Computed values

crystal & space group & system & theory & remark & result & experiment \\
\hline
K2 Ni1 O2 & No. 139 & temperature: 300 & r2SCAN+U & without scattering by spins & largest principal value of the r2SCAN+U BTE lattice thermal conductivity tensor at 300 K 4.59 W/mK; directionally averaged isotopically pure lattice thermal conductivity κ$_{lat}$ at 300 K from the Boltzmann transport equation with r²SCAN+U 3.68 W/mK; lattice thermal conductivity along the a axis at 300 K from the Boltzmann transport equation with r2SCAN+U 3.17 W/mK; lattice thermal conductivity along the b axis at 300 K (BTE, r2SCAN+U) 3.17 W/mK; phonon thermal conductivity in the c direction at 300 K from the BTE with r2SCAN+U force constants 4.59 W/mK & - \\
F5 Fe3 O1 & No. 65 & temperature: 300, grain: 50 & r2SCAN+U & without scattering by spins & largest principal value of the r2SCAN+U BTE lattice thermal conductivity tensor at 300 K 6.63 W/mK; directionally averaged isotopically pure lattice thermal conductivity κ$_{lat}$ at 300 K from the Boltzmann transport equation with r²SCAN+U 6.31 W/mK; lattice thermal conductivity along the a axis at 300 K from the Boltzmann transport equation with r2SCAN+U 6.63 W/mK; lattice thermal conductivity along the b axis at 300 K (BTE, r2SCAN+U) 5.79 W/mK; phonon thermal conductivity in the c direction at 300 K from the BTE with r2SCAN+U force constants 6.47 W/mK & - \\
monoclinic NaNiO$_{2}$ & - & temperature: 300 & r2SCAN+U & without scattering by spins & largest principal value of the r2SCAN+U BTE lattice thermal conductivity tensor at 300 K 29.68 W/mK; directionally averaged isotopically pure lattice thermal conductivity κ$_{lat}$ at 300 K from the Boltzmann transport equation with r²SCAN+U 17.35 W/mK; lattice thermal conductivity along the a axis at 300 K from the Boltzmann transport equation with r2SCAN+U 13.13 W/mK; lattice thermal conductivity along the b axis at 300 K (BTE, r2SCAN+U) 29.68 W/mK; phonon thermal conductivity in the c direction at 300 K from the BTE with r2SCAN+U force constants 8.59 W/mK & - \\
hollandite TiO2 & I4/m & temperature: 300 & r2SCAN+U & - & largest principal value of the r2SCAN+U BTE lattice thermal conductivity tensor at 300 K 9.17 W/mK; directionally averaged isotopically pure lattice thermal conductivity κ$_{lat}$ at 300 K from the Boltzmann transport equation with r²SCAN+U 6.06 W/mK; four-phonon scattering fraction for heat-carrying modes at 300 K from the Boltzmann transport equation with r2SCAN+U 13.7 %; r2SCAN+U BTE phonon MFP at 50% thermal conductivity accumulation at 300 K 32.4 nm; lattice thermal conductivity along the a axis at 300 K from the Boltzmann transport equation with r2SCAN+U 4.49 W/mK; lattice thermal conductivity along the b axis at 300 K (BTE, r2SCAN+U) 4.49 W/mK & TiO2 (P42/mnm): thermal conductivity = 6.5 W/(m K) (in the basal plane, 295 K, time-domain thermoreflectance) \\
Ag1 As1 Ca2 Ni2 O12 V2 & No. 14 & temperature: 300 & r2SCAN+U & without scattering by spins & largest principal value of the r2SCAN+U BTE lattice thermal conductivity tensor at 300 K 1.68 W/mK; directionally averaged isotopically pure lattice thermal conductivity κ$_{lat}$ at 300 K from the Boltzmann transport equation with r²SCAN+U 1.48 W/mK; lattice thermal conductivity along the a axis at 300 K from the Boltzmann transport equation with r2SCAN+U 1.34 W/mK; lattice thermal conductivity along the b axis at 300 K (BTE, r2SCAN+U) 1.43 W/mK; phonon thermal conductivity in the c direction at 300 K from the BTE with r2SCAN+U force constants 1.65 W/mK & - \\
Ag4 Co2 Mn1 Ni1 O8 & No. 10 & temperature: 300 & r2SCAN+U & without scattering by spins & largest principal value of the r2SCAN+U BTE lattice thermal conductivity tensor at 300 K 39.91 W/mK; directionally averaged isotopically pure lattice thermal conductivity κ$_{lat}$ at 300 K from the Boltzmann transport equation with r²SCAN+U 33.50 W/mK; lattice thermal conductivity along the a axis at 300 K from the Boltzmann transport equation with r2SCAN+U 30.77 W/mK; lattice thermal conductivity along the b axis at 300 K (BTE, r2SCAN+U) 39.91 W/mK; phonon thermal conductivity in the c direction at 300 K from the BTE with r2SCAN+U force constants 29.48 W/mK & - \\
Ge1 Mg2 O12 Pb3 V2 & No. 142 & temperature: 300 & r2SCAN+U & - & largest principal value of the r2SCAN+U BTE lattice thermal conductivity tensor at 300 K 1.04 W/mK; directionally averaged isotopically pure lattice thermal conductivity κ$_{lat}$ at 300 K from the Boltzmann transport equation with r²SCAN+U 1.04 W/mK; four-phonon scattering fraction for heat-carrying modes at 300 K from the Boltzmann transport equation with r2SCAN+U 21.0 %; r2SCAN+U BTE phonon MFP at 50% thermal conductivity accumulation at 300 K 2.2 nm; lattice thermal conductivity along the a axis at 300 K from the Boltzmann transport equation with r2SCAN+U 1.04 W/mK; lattice thermal conductivity along the b axis at 300 K (BTE, r2SCAN+U) 1.04 W/mK & - \\
Cl6 Ti1 V2 & No. 162 & temperature: 300, grain: 20 & r2SCAN+U+rVV10 & without scattering by spins & largest principal value of the r2SCAN+U BTE lattice thermal conductivity tensor at 300 K 12.53 W/mK; directionally averaged isotopically pure lattice thermal conductivity κ$_{lat}$ at 300 K from the Boltzmann transport equation with r²SCAN+U 8.97 W/mK; lattice thermal conductivity along the a axis at 300 K from the Boltzmann transport equation with r2SCAN+U 12.53 W/mK; lattice thermal conductivity along the b axis at 300 K (BTE, r2SCAN+U) 12.53 W/mK; phonon thermal conductivity in the c direction at 300 K from the BTE with r2SCAN+U force constants 1.34 W/mK & - \\
Be4 Co1 Cu1 O6 & No. 164 & temperature: 300 & r2SCAN+U & - & largest principal value of the r2SCAN+U BTE lattice thermal conductivity tensor at 300 K 166.58 W/mK; directionally averaged isotopically pure lattice thermal conductivity κ$_{lat}$ at 300 K from the Boltzmann transport equation with r²SCAN+U 129.42 W/mK; four-phonon scattering fraction for heat-carrying modes at 300 K from the Boltzmann transport equation with r2SCAN+U 3.9 %; r2SCAN+U BTE phonon MFP at 50% thermal conductivity accumulation at 300 K 75.8 nm; lattice thermal conductivity along the a axis at 300 K from the Boltzmann transport equation with r2SCAN+U 166.58 W/mK; lattice thermal conductivity along the b axis at 300 K (BTE, r2SCAN+U) 166.58 W/mK & - \\
Cs1 O12 Ti2 V3 & No. 167 & temperature: 300 & r2SCAN+U & - & largest principal value of the r2SCAN+U BTE lattice thermal conductivity tensor at 300 K 1.81 W/mK; directionally averaged isotopically pure lattice thermal conductivity κ$_{lat}$ at 300 K from the Boltzmann transport equation with r²SCAN+U 1.59 W/mK; four-phonon scattering fraction for heat-carrying modes at 300 K from the Boltzmann transport equation with r2SCAN+U 22.6 %; r2SCAN+U BTE phonon MFP at 50% thermal conductivity accumulation at 300 K 1.8 nm; lattice thermal conductivity along the a axis at 300 K from the Boltzmann transport equation with r2SCAN+U 1.48 W/mK; lattice thermal conductivity along the b axis at 300 K (BTE, r2SCAN+U) 1.48 W/mK & - \\
FeCrO3 & R3c & temperature: 300 & r2SCAN+U & without scattering by spins & largest principal value of the r2SCAN+U BTE lattice thermal conductivity tensor at 300 K 23.49 W/mK; directionally averaged isotopically pure lattice thermal conductivity κ$_{lat}$ at 300 K from the Boltzmann transport equation with r²SCAN+U 22.11 W/mK; lattice thermal conductivity along the a axis at 300 K from the Boltzmann transport equation with r2SCAN+U 21.25 W/mK; lattice thermal conductivity along the b axis at 300 K (BTE, r2SCAN+U) 21.25 W/mK; phonon thermal conductivity in the c direction at 300 K from the BTE with r2SCAN+U force constants 23.49 W/mK & - \\
In1 Mo1 O3 & No. 161 & temperature: 300 & r2SCAN+U & without scattering by spins & largest principal value of the r2SCAN+U BTE lattice thermal conductivity tensor at 300 K 19.24 W/mK; directionally averaged isotopically pure lattice thermal conductivity κ$_{lat}$ at 300 K from the Boltzmann transport equation with r²SCAN+U 19.53 W/mK; lattice thermal conductivity along the a axis at 300 K from the Boltzmann transport equation with r2SCAN+U 19.20 W/mK; lattice thermal conductivity along the b axis at 300 K (BTE, r2SCAN+U) 19.20 W/mK; phonon thermal conductivity in the c direction at 300 K from the BTE with r2SCAN+U force constants 19.24 W/mK & - \\